Calculated properties

r²SCAN+rVV10 predicts that F1 N1 Sn2 Sr6 (space group Fm-3m, no. 225) has a net magnetization of 0.0 μ_B/atom.
r²SCAN predicts that B1 Fe1 Si1 (space group C2/m, no. 12) has a net magnetization of 0.0 μ_B/atom.
r²SCAN+rVV10 predicts that Nb1 Se4 Zr1 (space group P2/m, no. 10) has a net magnetization of 0.0 μ_B/atom.
r²SCAN+rVV10 predicts that Ca2 Cl6 Sn1 (space group P-31m, no. 162) has a net magnetization of 0.0 μ_B/atom.
r²SCAN predicts that EuZnGe (space group P63/mmc) has a net magnetization of 2.3 μ_B/atom. As measured, it has a saturation moment per atom of 2.333 μB (hexagonal ZrBeSi-type, single crystal, in a saturating field, 1.8 K, SQUID magnetometry).
r²SCAN gives alpha-Sn2P2O7 a net magnetization of 0.0 μ_B/atom.
r²SCAN+rVV10 predicts that SrBr2·H2O (space group Pnma, no. 62) has a net magnetization of 0.0 μ_B/atom.
r²SCAN predicts that Cd2Sn2AsP3 (space group C2) has a net magnetization of 0.0 μ_B/atom.